Simulation summary

compound, symmetry, system, theory, atomic volume [Å^3/atom], experimental value
Ag (silver), -, -, DFT-LDA, 16.0, volume = 17.06 Å³/atom (diffraction)
SbNbO4, P2_1/c, -, GGA-PBEsol, 13.6, SbNbO4 (Pna21): volume = 13.47 Å³/atom (diffraction)
indium aluminum oxide (InAl3O6), R-3, R-3 order with 12% unlike pairs, MACE-MPA-0 (machine-learned potential), 9.8, -
BeAl2O4 (beryllium aluminate), Pnma, -, SevenNet-0 (machine-learned potential), 8.4, volume = 8.14 Å³/atom (diffraction)
K2Be2AsSb, P-6m2, -, PET-OMAD-S (machine-learned potential), 24.6, -
FeSi-type cobalt monosilicide, -, -, GGA-PBE, 10.8, -
CuAsCl4, C2/m, -, DFT-LDA, 20.1, -
Ru, Fm-3m, -, GGA-PBE, 13.8, Ru (P63/mmc): volume = 13.55 Å³/atom (diffraction)
chalcopyrite BeSiAs2, -, -, MS2, 18.9, -
YInN2, P4/nmm, +0.75% biaxial strain in the (001) plane, GGA-PBEsol, 13.6, -
Cu2GaAlO4, P-3m1, -, LDA+U, 10.1, -
GeSiS4, I-4, +2.4% uniaxial strain along [110], RPBE, 26.4, -
PbSnSeTe, P4/mmm, at 1 GPa, GGA-PBEsol, 29.5, -
BaSrNbPbO6, Pmmm, -, r2SCAN meta-GGA, 15.4, -
Bi3SbTe6, R3m, -, PBE+D3(BJ), 33.1, -
YFe8Al4 intermetallic, I4/mmm, -, GGA-PBE, 13.7, -
LuScO3 (lutetium scandate), P3m1, -, PET-OMat-S (machine-learned potential), 12.0, -
Ni3Sn4 intermetallic, C2/m, -0.5% biaxial strain in the (001) plane, GGA-PBEsol, 17.4, unstrained Ni3Sn4 (C2/m): volume = 17.86 Å³/atom (diffraction)
simple cubic bismuth, -, -, GGA-PBE, 35.2, "Bi (R-3m): volume = 35.07 Å³/atom (78 K, diffraction)"
MgNi2Zn, Fm-3m, -, PET-OMat-S (machine-learned potential), 12.8, -
lutetium aluminum oxide (LuAl3O6), R3, +0.8% uniaxial strain along [1-100], PET-MAD-S 1.6+D3(BJ) (machine-learned potential), 9.5, -
lead tin titanium oxide (Pb2SnTiO6), Pmm2, -, MACE-MPA-0 (machine-learned potential), 13.7, -
tantalum vanadium tungsten carbide (TaV4WC6), P-6, -0.8% biaxial strain in the (0001) plane, r2SCAN meta-GGA, 9.7, -
InGaAs2, R3m, -3% biaxial strain in the (0001) plane, PET-OMAD-S+D3(BJ) (machine-learned potential), 23.7, -
2H-copper aluminum oxide, P6_3/mmc, -, GGA-PBEsol, 9.9, volume = 9.99 Å³/atom (diffraction)
vacancy-ordered double perovskite Rb2HfCl6, Fm-3m, -, GGA-PBE, 31.4, -
SnPbGe2Si16, Pm, +4.5% biaxial strain in the (001) plane, GGA-PBE, 23.9, -
TaNbN2, Pm, +2% uniaxial strain along [100], PET-OMat-S (machine-learned potential), 11.8, -
FeCoPtNi, Pmmm, -2.4% biaxial strain in the (010) plane, EAM (force field), 11.6, -
IrSb3, Im-3, -, SCAN, 24.8, volume = 24.73 Å³/atom (diffraction)
calcium magnesium chromium oxide (CaMgCr4O8), Pmmn, -, PBE+U, 11.7, -
sodium copper oxide (NaCuO), P4/mmm, -, MACE-MPA-0 (machine-learned potential), 15.0, NaCuO (I4/m): volume = 15.31 Å³/atom (diffraction)